Calculated properties

Formula & Symmetry & Case & Method & Remark & Result & experiment \\
\hline
V4TiNbGa4 & P4/m & - & MVS & - & DOS within ~0.4 eV of E$_F$ 0.632 states/eV per atom & - \\
MoVS2Se2 & P-6m2 & neutral Se-on-S antisite, 24-atom cell & r2SCAN-L & - & DOS within ~0.4 eV of E$_F$ 0.318 states/eV per atom; DOS spin polarization near E$_F$ -33.30 %; total spin moment per cell 3.678 Bohr magnetons; largest atomic spin magnetic moment 0.969 Bohr magnetons & - \\
In$_6$NP$_5$ & Pmm2, no. 25 & Fe substitutional on In (site 4 of 4), 1/12 substitution & r²SCAN & - & lattice parameter a 4.031 Å; lattice constant b 12.21 Å; unit-cell parameter c 5.667 Å; average bond length at the dopant site (4 nearest neighbors) 2.345 Å; relative change in volume per atom -2.310 % & - \\
Ga2AlAs3 & R3 & neutral As vacancy (site 3 of 4), 48-atom cell, from the pure elements & GGA-PBEsol & - & defect formation enthalpy ΔH$_f$ 3.25 eV & - \\
TiSi2C3 & P3m1 & (11-20) surface, 9.4 Å film & GGA-PBEsol & - & electron affinity (EA) 3.99 eV & - \\
Mg5Rh6P & C2/m & Fe substituting for Rh (13-fold site), 1 in 12 & PET-OMat-S (machine-learned potential) & - & energy of substitution 1.25 eV & - \\
WN$_2$ & P6$_4$22, no. 181 & (10$\bar{1}$1) face, 15.8 Å slab & r²SCAN & - & surface energy γ 1.71 J/m² & - \\
Ni2AuAgSn4 & C2/m & - & HSE & - & DOS within ~0.2 eV of E$_F$ 0.327 states/eV per atom & - \\
FeMnLaSi$_2$ & I$\bar{4}$m2, no. 119 & (100) face, 7.9 Å slab & r²SCAN & - & magnetic moment 1.01 μB/atom & - \\
Sn$_2$InZr & P4/mmm, no. 123 & (110) face, 8.2 Å slab & mBEEF & - & vacuum work function 4.14 eV & - \\
SnGe2Si3C2 & Pm & - & SCAN & doubtful: it includes the strain energy of another functional's geometry & formation energy 0.67 eV per atom & - \\
Ag$_{25}$Ge$_2$ & Immm, no. 71 & closely spaced impurity pair & DFT-LDA & doubtful: it includes the strain energy of another functional's geometry & pair interaction energy (negative = attractive) -0.054 eV & - \\
Sn$_2$Pd$_8$Pt & Immm, no. 71 & (001) face, 17.8 Å slab & HSE & - & vacuum work function 4.79 eV & - \\
ordered Hf$_{0.5}$Ti$_{0.5}$Pd$_2$Al & P$\bar{6}$m2, no. 187 & - & rev-vdW-DF2 & - & DOS within ~0.2 eV of E$_F$ 0.655 states/eV per atom & - \\
TeO$_3$ & C2/m, no. 12 & - & HSE06+D3 & - & calculated bandgap 4.11 eV & TeO3 (R-3c): optical gap 3.1 eV (at an unstated temperature, by diffuse reflectance) \\
ordered Mg$_{0.625}$Zn$_{0.375}$ & C2/m, no. 12 & Sn substitutional on Zn (next to 8 Mg and 4 Zn), 1/12 substitution & MACE-MPA-0 (machine-learned potential) & - & energy of substitution 0.12 eV & - \\